[DFT-PBEsol] Ac₂CdO₄ (space group I4/mmm), lattice parameters set to MgAc₂O₄ values: electronic density of states near the Fermi level (within about 0.2 eV) = 0.070 states/eV per atom, polycrystalline shear modulus in the Voigt-Reuss-Hill approximation = 64.87 GPa, E_Hill = 177.3 GPa, elastic constant C11 = 392.6 GPa, elastic constant C12 = 128.7 GPa, elastic constant C13 = 150.2 GPa
[DFT-PBEsol] AlIn₂As₃ (space group I4/mmm): electronic density of states near the Fermi level (within about 0.2 eV) = 0.497 states/eV per atom, polycrystalline shear modulus in the Voigt-Reuss-Hill approximation = 27.36 GPa, E_Hill = 73.30 GPa, elastic constant C11 = 114.5 GPa, elastic constant C12 = 79.26 GPa, elastic constant C13 = 36.45 GPa
[rSCAN] NaCl-type gallium(II) telluride, -0.75% axial strain in the [001] direction: electronic density of states near the Fermi level (within about 0.2 eV) = 0.390 states/eV per atom, ⟨v_F⟩ = 11.50 10⁵ m/s, strain energy = 0.215 meV/atom, applied uniaxial stress (σ > 0 for tension) = -0.488 GPa
[optB88-vdW] tungsten digermanide (space group I4/mmm), biaxial ε_∥ = +1.2%, (001) plane: electronic density of states near the Fermi level (within about 0.2 eV) = 0.326 states/eV per atom, ⟨v_F⟩ = 4.241 10⁵ m/s, strain energy = 4.940 meV/atom, half-trace of the in-plane stress tensor (compression negative) = 4.022 GPa
[DFT (LDA)] NiIrFeNb (space group Pmmm), biaxial ε_∥ = -4.5%, (001) plane: electronic density of states near the Fermi level (within about 0.2 eV) = 0.856 states/eV per atom, ⟨v_F⟩ = 3.157 10⁵ m/s, near-E_F spin polarization = -10.73 %, highest spin moment of any atom = 0.966 μ_B
[PBEsol+SOC] KCo2S2 (space group I4/mmm): electronic density of states near the Fermi level (within about 0.2 eV) = 0.943 states/eV per atom, largest orbital moment magnitude on any atom = 0.054 μ_B
[PBEsol+SOC] Ga₂Rh₂ZrHfMg₂ (space group P4̄m2): electronic density of states near the Fermi level (within about 0.2 eV) = 0.552 states/eV per atom
[WC] Pd₂Ta₃ (space group I4/mmm), biaxial ε_∥ = -1.5%, (100) plane: electronic density of states near the Fermi level (within about 0.2 eV) = 0.703 states/eV per atom
[DFT (LDA)] Mg3Pt2Cd2 (space group R-3m), on the lattice of Mg3Pt2In2: electronic density of states near the Fermi level (within about 0.2 eV) = 0.364 states/eV per atom
[DFT-HSE06] PtCo₂ (space group Cmcm), uniaxial strain ∥ [100]: -3.6%, transverse dimensions constant: electronic density of states near the Fermi level (within about 0.2 eV) = 0.310 states/eV per atom, near-E_F spin polarization = -23.78 %, highest spin moment of any atom = 2.198 μ_B
[DFT-PBEsol] Sn₃Ge₂ (space group Cm), sheared by +2.4% between the [100] and [010] axes: electronic density of states near the Fermi level (within about 0.2 eV) = 0.436 states/eV per atom, strain energy = 0.957 meV/atom, τ = 0.530 GPa
[r²SCAN+SOC] MnLaGe (space group P4/nmm): electronic density of states near the Fermi level (within about 0.2 eV) = 0.897 states/eV per atom, highest spin moment of any atom = 3.486 μ_B, largest orbital moment magnitude on any atom = 0.003 μ_B; vs experimental value: ordered moment = 2.41 μB (for Mn, 280 K, neutron powder diffraction)
[DFT-r2SCAN] AlRu₅Mo₄ (space group P4/mmm): electronic density of states near the Fermi level (within about 0.2 eV) = 0.931 states/eV per atom
[DFT-PBEsol] SnAu₂Sb₂ (space group R3̄m): electronic density of states near the Fermi level (within about 0.2 eV) = 0.486 states/eV per atom
[DFT-HSE06] Zn₆AgCuMg (space group Cm): electronic density of states near the Fermi level (within about 0.2 eV) = 0.210 states/eV per atom
[DFT-r2SCAN] Ga₃Ru₂Y₂ (space group C2/m): electronic density of states near the Fermi level (within about 0.2 eV) = 0.451 states/eV per atom
[TM] TiKCl₃ (space group P6₃/mmc): electronic density of states near the Fermi level (within about 0.2 eV) = 0.369 states/eV per atom, near-E_F spin polarization = 84.02 %, highest spin moment of any atom = 0.882 μ_B
[DFT-r2SCAN] CdI2-type hafnium ditelluride, (0001) in-plane biaxial strain of -3.6%, no out-of-plane cell relaxation: electronic density of states near the Fermi level (within about 0.2 eV) = 0.256 states/eV per atom, ⟨v_F⟩ = 5.269 10⁵ m/s
[DFT-PBEsol] Ga₂PdRh₂MnTi₂ (space group P4̄m2): electronic density of states near the Fermi level (within about 0.2 eV) = 0.340 states/eV per atom, polycrystalline shear modulus in the Voigt-Reuss-Hill approximation = 82.11 GPa, E_Hill = 217.7 GPa, elastic constant C11 = 328.1 GPa, elastic constant C12 = 120.6 GPa, elastic constant C13 = 178.4 GPa
[r²SCAN+D3(BJ)] TaS2 (space group R3m), at 6 GPa: electronic density of states near the Fermi level (within about 0.2 eV) = 0.711 states/eV per atom, ⟨v_F⟩ = 2.957 10⁵ m/s, polycrystalline shear modulus in the Voigt-Reuss-Hill approximation = 51.88 GPa, E_Hill = 131.7 GPa, elastic constant C11 = 250.7 GPa, elastic constant C12 = 87.03 GPa
[AM05] SnGe (space group P6₃mc): electronic density of states near the Fermi level (within about 0.2 eV) = 0.035 states/eV per atom, ΔE (vs. P21 phase) = -60.91 meV/atom
[rVV10] Ga₂Cr₂Se₅ (space group P3̄m1): electronic density of states near the Fermi level (within about 0.2 eV) = 0.456 states/eV per atom, highest spin moment of any atom = 3.542 μ_B, spin-orbit-induced magnetic anisotropy energy (positive for an easy axis) = 0.055 meV/atom, magnetocrystalline anisotropy constant K (K > 0 for an easy axis) = 0.379 MJ/m³, μ_orb of the most magnetic element = 0.000 μ_B, polycrystalline shear modulus in the Voigt-Reuss-Hill approximation = 18.16 GPa
[AM05] Pt₄MgCa₂Ge₃ (space group P4̄m2), biaxial ε_∥ = -2%, (110) plane: electronic density of states near the Fermi level (within about 0.2 eV) = 0.498 states/eV per atom
[DFT (LDA)] Ni₃CoSiGe (space group P3m1): electronic density of states near the Fermi level (within about 0.2 eV) = 0.553 states/eV per atom
[r²SCAN-L] RuNiSrGe₂ (space group I4̄m2), (100) in-plane biaxial strain of +1.6%, no out-of-plane cell relaxation: electronic density of states near the Fermi level (within about 0.2 eV) = 0.374 states/eV per atom, strain energy = 4.495 meV/atom, half-trace of the in-plane stress tensor (compression negative) = 2.743 GPa
[AM05] Ru₂CuAg₃ (space group Amm2): electronic density of states near the Fermi level (within about 0.2 eV) = 1.180 states/eV per atom, near-E_F spin polarization = -16.72 %, highest spin moment of any atom = 0.335 μ_B
[TM] SnCd₃SSe₃ (space group Cm): electronic density of states near the Fermi level (within about 0.2 eV) = 0.083 states/eV per atom
[WC] Nb₃B₄ (space group Immm): electronic density of states near the Fermi level (within about 0.2 eV) = 0.295 states/eV per atom
[DFT-PBEsol] bcc nickel (remark: doubtful): electronic density of states near the Fermi level (within about 0.2 eV) = 1.815 states/eV per atom
[DFT-r2SCAN] TiSrH₄ (space group R3̄m), under 6 GPa pressure: electronic density of states near the Fermi level (within about 0.2 eV) = 0.303 states/eV per atom
[DFT-HSE06] RuBe₄Ge (space group F4̄3m): electronic density of states near the Fermi level (within about 0.2 eV) = 0.110 states/eV per atom
[SCAN] PtPdSi2 (space group P21/m), +2.4% biaxial strain in the (010) plane: electronic density of states near the Fermi level (within about 0.2 eV) = 0.259 states/eV per atom